{"formula": "orthorhombic Cd1 Se1 Te1 Zn1", "sg": "Pmm2", "xc": "PBE+D4", "hole eff. mass (directional harmonic avg.) [m0]": 0.160}
{"formula": "orthorhombic Ru-Rh compound Ru2Rh", "sg": "Cmcm", "case": "-2% biaxial strain parallel to (100)", "xc": "r2SCAN meta-GGA", "average volume per atom [Å³/atom]": 13}
{"formula": "orthorhombic Mn-Fe-Pt-Co compound MnFePtCo", "sg": "Pmmm", "xc": "SevenNet-l3i5 (machine-learned potential)", "Debye temperature from elastic constants [K]": 355.5}
{"formula": "SiO2", "sg": "P6422", "case": "+0.75% uniaxial strain along [1-100]", "xc": "PET-OMAD-S (machine-learned potential)", "average volume per atom [Å³/atom]": 14, "expt.": "unstrained SiO2 (P6222): volume 13.23 Å³/atom (diffraction)"}
{"formula": "tetragonal copper oxide (CuO)", "sg": "P42/mmc", "case": "[001] axis strained uniaxially by +1.5%", "xc": "MS2", "calculated E_g [eV]": 0.0}
{"formula": "Cs2InCuO2", "sg": "C2/m", "xc": "DFT (PBEsol)", "G_Hill [GPa]": 5.06, "Young's modulus E in the Hill approximation [GPa]": 13.49, "Poisson's ratio (Voigt–Reuss–Hill average)": 0.333, "aggregate compressional wave velocity V_P [km s⁻¹]": 2.156, "aggregate shear-wave velocity V_S [km s⁻¹]": 1.078, "Debye temperature from elastic constants [K]": 115.5}
{"formula": "trigonal vanadium tin selenide (VSn2Se6)", "sg": "P-3m1", "xc": "DFT-LDA", "remark": "doubtful: it includes the strain energy of another functional's geometry", "formation energy from the elements [eV per atom]": -0.4}
{"formula": "tetragonal iron zirconium silicide (Fe2ZrSi2)", "sg": "I4/mmm", "xc": "WC+SOC", "electronic density of states near the Fermi level (within about 0.2 eV) [states/eV per atom]": 0.746}
{"formula": "Lu2Zr2O7 pyrochlore", "xc": "DFT (PBEsol)", "average electron effective mass [m0]": 0.55}
{"formula": "orthorhombic Ge1 O6 Si2", "sg": "C222", "xc": "mBJ", "remark": "doubtful", "hole eff. mass (directional harmonic avg.) [m0]": 4.275}
{"formula": "trigonal ordered SnS0.5Se1.5", "sg": "P3m1", "xc": "PBE+D3(BJ)", "average volume per atom [Å³/atom]": 24}
{"formula": "monoclinic yttrium iron cobalt oxide (Y2FeCoO6)", "sg": "P21/c", "xc": "PBE+U", "average volume per atom [Å³/atom]": 11}
{"formula": "rhombohedral Mn3 O6 Te1", "sg": "R-3", "case": "-0.75% biaxial strain parallel to (11-20)", "xc": "PET-OMat-S (machine-learned potential)", "remark": "not the ground state", "average volume per atom [Å³/atom]": 13, "expt.": "unstrained Mn3 O6 Te1 (R-3): volume 12.11 Å³/atom (293 K, diffraction)"}
{"formula": "Pb7S4Se3", "sg": "R-3m", "case": "R-3m order with 43% unlike pairs", "xc": "DFT (PBE)", "formation energy from the elements [eV per atom]": -0.6}
{"formula": "monoclinic Mg1 N4 Si2 Zn1", "sg": "Pc", "xc": "vdW-DF2", "average electron effective mass [m0]": 0.35}
{"formula": "tetragonal barium zirconium telluride (Ba2ZrTe4)", "sg": "I4/mmm", "case": "-2.4% (001) biaxial strain, out-of-plane dimension fixed", "xc": "DFT (PBE)", "remark": "doubtful", "electronic density of states near the Fermi level (within about 0.2 eV) [states/eV per atom]": 0.100}
{"formula": "monoclinic As1 Nb3 P2", "sg": "Cm", "xc": "PET-MAD-S 1.6 (machine-learned potential)", "average volume per atom [Å³/atom]": 17}
{"formula": "Mo3TaCo12", "sg": "R-3m", "xc": "EAM (force field)", "average volume per atom [Å³/atom]": 12}
{"formula": "trigonal ordered MoS1.5Te0.5", "sg": "P3m1", "xc": "PET-MAD-S 1.6 (machine-learned potential)", "remark": "doubtful: it includes the strain energy of another functional's geometry", "formation energy from the elements [eV per atom]": -0.8}
{"formula": "Al1 As2 Br2 Nb1", "case": "isolated sheet, +1.6% equibiaxial in-plane strain", "xc": "DFT (PBEsol)", "mean nearest-neighbour (NN) spacing [Å]": 2.530, "thickness t measured between outermost atomic centres [Å]": 3.284, "shortest bond length from Br to its first coordination sphere [Å]": 2.629, "longest Br–X distance (X = first-shell neighbor) [Å]": 2.872}
{"formula": "magnesium lead oxide (MgPb2O3)", "case": "isolated sheet", "xc": "PBE0@PBE", "calculated minimum direct band gap [eV]": 4.488}
{"formula": "rhombohedral Mn-Ni-Cu compound Mn2NiCu", "sg": "R3m", "case": "+3.6% [0001]/[11-20] shear strain", "xc": "r2SCAN+rVV10", "calculated E_g [eV]": 0.0}
{"formula": "orthorhombic Co-Ni-Cu compound CoNi2Cu3", "sg": "Pmmm", "case": "-3% uniaxial deformation along [010], cell otherwise fixed", "xc": "MACE-MPA-0 (machine-learned potential)", "strain energy E_s [meV/atom]": 7.876, "tension-positive uniaxial stress [GPa]": -7.586}
{"formula": "hexagonal titanium gallium arsenide (Ti6GaAs)", "sg": "P-6m2", "case": "+2% biaxial strain parallel to (0001)", "xc": "DFT (PBEsol)", "electronic density of states near the Fermi level (within about 0.2 eV) [states/eV per atom]": 0.910, "mean in-plane normal stress in the tension-positive convention [GPa]": 4.714}
{"formula": "W3N8", "sg": "Cmmm", "case": "+1% biaxial strain in the (100) plane", "xc": "SCAN", "electronic density of states near the Fermi level (within about 0.4 eV) [states/eV per atom]": 0.764}
{"formula": "trigonal ordered AlP0.5As0.5", "sg": "P3m1", "xc": "GLLB-SC", "calculated minimum direct band gap [eV]": 3.334}
{"formula": "CeZnCuO4", "sg": "I4mm", "xc": "r2SCAN meta-GGA", "crystallographic density D_x [g/cm^3]": 6.579, "mean nearest-neighbour (NN) spacing [Å]": 2.034, "lattice constant a [Å]": 3.835, "lattice parameter c [Å]": 11.43, "average distance from the Zn site to its 8 nearest neighbors [Å]": 2.497}
{"formula": "tetragonal rubidium palladium chloride (Rb2PdCl4)", "sg": "P4/mmm", "case": "+2.4% biaxial strain parallel to (001)", "xc": "PBE0", "calculated E_g [eV]": 3.9}
{"formula": "monoclinic As2 Cs2 Mn1 O7", "sg": "Cc", "xc": "r2SCAN meta-GGA", "magnetic moment per atom [Bohr magnetons per atom]": 0.0}
{"formula": "monoclinic Ge1 In2 O7 Si1", "sg": "Cm", "xc": "DFT (PBEsol)", "bulk modulus B_0 [GPa]": 130}
{"formula": "trigonal ordered PbSe0.25Te0.75", "sg": "P3m1", "xc": "HSEsol", "calculated E_g [eV]": 1.4}
{"formula": "D03 Fe3Ga", "case": "same cell size and shape as Fe3Si", "xc": "r2SCAN meta-GGA", "magnetic moment per atom [Bohr magnetons per atom]": 1.8}